LDA run on Co (Im-3m) finished: volume per atom = 10 Å³ per atom; vs expt.: Co (Fm-3m): volume 11.17 Å³/atom (diffraction)